Q: What does MACE-MPA-0 (machine-learned potential) give for ScSbO4 (space group P21/c)?
A: The bulk modulus is 167 GPa.

Q: What does HSE give for cadmium hafnate (CdHfO3) (space group R-3) ((10-10)-plane biaxial strain: +2.4%, cell clamped out of plane)?
A: The mean distance to the nearest neighbour is 2.108 Å, the shortest distance from Hf to its first shell of neighbours is 2.061 Å and the longest distance from Hf to its first shell of neighbours is 2.166 Å.

Task: estimate the r²SCAN+SOC result for Ba2Sb (space group I4/mmm) (remark: doubtful).
Answer: density of states within about 0.4 eV of the Fermi level 0.493 states/eV per atom

Q: What does optB88-vdW give for Sr2AgAu4Sb3 (space group P-4m2) (at the lattice parameters of Ba2AgAu4Sb3)?
A: The density of states within about 0.2 eV of the Fermi level is 0.290 states/eV per atom.

Task: estimate the GGA-PBEsol result for BaSnS2 (space group Pm).
Answer: volume 27.0 Å³/atom
When BaSnS2 (P21/c) is measured, the volume is 28.57 Å³/atom (diffraction).

Q: What does GGA-PBEsol give for Na3Ag3Sb2 (space group R-3m) (+2% [0001] uniaxial strain)?
A: The calculated band gap is 0.17 eV.

Task: estimate the DFT-LDA result for Ba2SrSb2 (space group P-3m1).
Answer: formation energy -1.04 eV/atom

Task: estimate the SevenNet-0 (machine-learned potential) result for KNaZnS2 (space group C2/c).
Answer: lowest optical phonon at the zone centre (negative if imaginary) 64.57 cm⁻¹

Q: What does EAM (force field) give for D019 WCo3 (space group P63/mmc) (-2% biaxial strain in the (0001) plane) (remark: without LO-TO splitting)?
A: The highest zone-center phonon frequency is 312 cm-1.

Q: What does DFT-LDA give for In5Ga2Sb7 (space group R3m)?
A: The density of states within about 0.4 eV of the Fermi level is 0.072 states/eV per atom.

Q: What does MN12-SX give for CaAuAs (space group P-6m2) (+3% [1-100] uniaxial strain)?
A: The calculated band gap is 0.00 eV.

Task: estimate the r²SCAN result for SrLaPSe (space group R3m).
Answer: mean electronic relative permittivity 7.285 and long-wavelength refractive index (mean over directions) 2.699

Task: estimate the r²SCAN+rVV10 result for boron monoselenide (BSe) (space group Fmm2).
Answer: volume 16.5 Å³/atom

Task: estimate the r²SCAN result for GaAl3Sb3As (space group Pmm2) (-0.75% isotropic strain within the (100) plane).
Answer: volume 27.4 Å³/atom

Q: What does HSE give for MgSc2Sn (space group P4/mmm)?
A: The elastic Debye temperature is 364.9 K.

Task: estimate the TM result for AlN (space group F-43m) (-2% uniaxial strain along [110]).
Answer: volume 10.3 Å³/atom
Experiment gives unstrained AlN (P63mc) a volume of 10.43 Å³/atom (diffraction).

Task: estimate the HSE result for MgIn2Se2S2 (space group P1).
Answer: calculated band gap 2.52 eV

Task: estimate the HSE result for HfS2 (space group P21/c).
Answer: calculated band gap 1.69 eV
In the lab, HfS2 (1T layered, P-3m1) shows a band gap of 2.0 eV.

Task: estimate the r²SCAN result for B2AsSb (space group P-4m2).
Answer: shear modulus (Hill average) 108.3 GPa, Young's modulus (Hill average) 249.5 GPa, elastic constant C11 274.0 GPa, elastic constant C12 18.96 GPa and elastic constant C13 62.34 GPa

Q: What does optB88-vdW give for ordered Hf0.5Zr0.5W2 (space group F-43m)?
A: The volume is 18.5 Å³/atom.

Q: What does HISS+SOC give for Ga4Te3Se (space group P3m1)?
A: The calculated band gap is 1.24 eV.

Task: estimate the HLE17 result for Sr2CaBN3 (space group P4/mmm).
Answer: mean electron effective mass 0.39 m_e

Q: What does PBEsol+D3 give for rock-salt magnesium selenide (space group Fm-3m) (under +5.4% shear between [110] and [001])?
A: The energy relative to the unstrained cell is 8.192 meV/atom and the shear stress is 2.454 GPa.

Q: What does DFT-LDA give for LaPtSi2 (space group R-3m)?
A: The calculated band gap is 0.00 eV.

Q: What does EAM (force field) give for TiNiCuAl (space group P63mc)?
A: The lowest optical phonon at the zone centre (negative if imaginary) is 74.27 cm⁻¹.

Task: estimate the AM05 result for CsRbLu2O4 (space group P-6m2).
Answer: volume 16.8 Å³/atom

Q: What does MS-B86bl give for BaNiRhP2 (space group I-4m2)?
A: The volume is 19.3 Å³/atom.

Task: estimate the GGA-PBEsol result for VNb5N6 (space group P-62m).
Answer: phonon-limited resistivity at 300 K 19.0 μΩ cm

Q: What does HSE06+D3(BJ) give for YHBr2 (space group P6_3/mmc)?
A: The elastic constant C13 is 9.25 GPa, the elastic constant C33 is 39.89 GPa, the elastic constant C44 is 9.72 GPa and the Poisson's ratio (Hill average) is 0.236.

Q: What does MACE-MPA-0 (machine-learned potential) give for NbAgAu (space group P6_3/mmc)?
A: The formation energy is 0.05 eV/atom.

Task: estimate the r²SCAN result for α-zirconium monosilicide (space group Pnma).
Answer: formation energy -0.99 eV/atom
In the lab, ZrSi (Pnma) shows a formation enthalpy of -37 kcal/mol (FeB type, 298 K).

Q: What does LDA+U give for Heusler GdCu2In?
A: The volume is 17.1 Å³/atom.
As measured, it has a volume of 18.32 Å³/atom (diffraction).